## AgBC4N4 in P-43m, -2% uniaxial strain along [001]
SevenNet-l3i5 (machine-learned potential) results
energy relative to the unstrained structure: 0.211 meV per atom
axial stress under uniaxial loading (tensile positive): -0.174 GPa

## Sc3Co2Ga in P4/mmm
DFT (LDA) results
density of states within about 0.2 eV of the Fermi energy: 0.657 states/eV per atom
highest spin moment of any atom: 0.000 Bohr magnetons

## In5P2As2Sb in Imm2, no. 44
GFN1-xTB (tight binding) results
average volume per atom: 28.5 Å^3/atom

## Ni5Pd3Ag2 intermetallic in C2, no. 5
SevenNet-l3i5 (machine-learned potential) results
heat of formation: 0.13 eV/atom

## lead monotelluride in P63/mmc, no. 194, uniaxially strained by +1.6% along [11-20]
GFN1-xTB (tight binding) results
remark: without LO-TO splitting
highest optical phonon frequency at Γ: 161 cm-1
observed: unstrained PbTe (rock salt, Fm-3m): highest zone-centre phonon = 18 cm⁻¹ (5 K, optical spectroscopy)

## TaAu5 in C2/m, +3% biaxial strain in the (001) plane
DFT (PBEsol) results
lowest optical phonon frequency at Γ (imaginary shown as negative): 48.41 cm-1

## Sb2Se2Te in R3m, no. 160, uniaxially strained by +2.4% along [1-100]
HSE06+D3(BJ) results
calculated min. direct gap: 0.405 eV
energy relative to the unstrained structure: 3.147 meV per atom
axial stress under uniaxial loading (tensile positive): 1.728 GPa

## Ta2Nb3Mn in R-3m
DFT (r2SCAN) results
density of states within about 0.2 eV of the Fermi energy: 0.475 states/eV per atom

## wolframite-type magnesium molybdate
hybrid DFT (HSE06) results
heat of formation: -2.28 eV/atom
observed: MgMoO4 (C2/m): formation enthalpy = -341.2 kcal/mol, or -2.466 eV/atom (298 K, EMF)

## Al7NP6 in I-4m2, no. 119
DFT (PBEsol) results
lowest optical phonon frequency at Γ (imaginary shown as negative): 77.41 cm-1
direction-averaged optical dielectric constant: 8.503
directionally averaged long-wavelength refractive index: 2.916

## Sc2Pd2ZnAu in Amm2
PET-MAD-S 1.6 (machine-learned potential) results
average volume per atom: 17.1 Å^3/atom

## Mg4GeS5 in I4
DFT (LDA) results
average volume per atom: 17.4 Å^3/atom

## RhCuTe4 (rhodium copper telluride) in P2/m, no. 10, at 8 gigapascals
DFT (r2SCAN) results
lattice constant a: 5.042 angstrom
lattice parameter b: 3.890 angstrom
unit-cell edge length c: 6.764 angstrom
ρ_calc: 8.471 g/cc
average nearest-neighbor distance: 2.589 angstrom
shortest Te–neighbor distance in the first coordination shell: 2.565 angstrom

## W2Ni intermetallic in Cmmm, no. 65
DFT (r2SCAN) results
heat of formation: 0.19 eV/atom

## Ba3Mg3AsP2H3 in R3, no. 146
HISS results
calculated VBM–CBM gap: 2.88 eV

## Hf3C2F in P-3m1, no. 164
DFT (r2SCAN) results
ρ_calc: 12.04 g/cc
average nearest-neighbor distance: 2.278 angstrom
lattice constant a: 3.342 angstrom
unit-cell edge length c: 8.244 angstrom
mean distance between the fluorine site and the 6 closest atoms: 2.569 angstrom